compound  space group  system  theory  result  observed
Zr3Ti6SbO20  P1  -  DFT-r2SCAN  E_f -3.25 eV atom⁻¹  -
Sc₃Ag₂Zn₂  I4mm, tetragonal  -  DFT-r2SCAN  ρ_calc 6.15 g/cm3; E_compound − E_competing phases 44 meV atom⁻¹; E_coh per atom 3.28 eV atom⁻¹; density of states at the Fermi level 0.49 per eV per atom  -
PdV2O6  Pbam  no spin  r2SCAN+U+rVV10  E_f -1.79 eV atom⁻¹  -
NaHoO₂  R3̄m, rhombohedral  -  DFT-r2SCAN  ρ_calc 6.74 g/cm3; E_compound − E_competing phases 8 meV atom⁻¹  -
TaW₂Mo₂  P4/nmm, tetragonal  -  DFT-r2SCAN  magnetization M 0.00 Bohr magnetons per atom  -
Ag₅Ga₆O₁₂(0 0 1) slab  Pmmn, orthorhombic  -  DFT-r2SCAN  γ_surf 0.79 J/m2  -
BeV₂O₆  C2, monoclinic  -  DFT-r2SCAN  G-modulus 22 GPa; Young's modulus of elasticity 47 GPa  -
Ba3SrRu2O9  P63/mmc  -  harmonic phonons (r2SCAN, with PBEsol+U's Born charges)  r2SCAN-calculated lowest optical vibrational frequency at Γ (minus sign for imaginary modes) -55 cm⁻¹; highest optical phonon frequency at the Gamma point calculated with r2SCAN without LO/TO splitting 793 cm⁻¹; lowest r2SCAN phonon frequency at zone-boundary points q = G/2 (negative if imaginary) -41 cm⁻¹; frequency of the leading phonon instability in r²SCAN (negative, 0 if no mode is unstable) -55 cm⁻¹; highest phonon frequency calculated with r2SCAN 793 cm⁻¹  -
RuO2  P42/mnm  -  DFT-r2SCAN  E_f -1.19 eV atom⁻¹  formation enthalpy -305.1 kJ/mol, or -1.054 eV/atom (298 K, Kubaschewski thermochemical tables)
Sc₂HfPt₃SnSb₂  I4̄m2, tetragonal  -  r2SCAN+rVV10  bulk elastic modulus 136 GPa  -
Ir₉O  P2₁/m, monoclinic  -  DFT-r2SCAN  ρ_calc 20.56 g/cm3; E_compound − E_competing phases 168 meV atom⁻¹; E_coh per atom 6.67 eV atom⁻¹; density of states at the Fermi level 0.87 per eV per atom  -
Lu₃Al₃Ti₂O₁₂  Ia3̄d, cubic  -  DFT-r2SCAN  E_f -3.48 eV atom⁻¹  -
Na₂PdPtCuAg  P1̄, triclinic  -  DFT-PBEsol  bulk elastic modulus 88 GPa  -
KCa₂Au₄(0 0 1) slab  I4/mmm, tetragonal  -  DFT-PBEsol  γ_surf 0.35 J/m2  -
MgTaCoOs  F4̄3m, cubic  -  DFT-r2SCAN  ρ_calc 12.95 g/cm3; E_coh per atom 5.81 eV atom⁻¹; density of states at the Fermi level 0.23 per eV per atom  -
Sr₂MnTiO₆  P6₃/mmc, hexagonal  -  DFT-r2SCAN  average volume per atom 11.7 Å³ per atom  -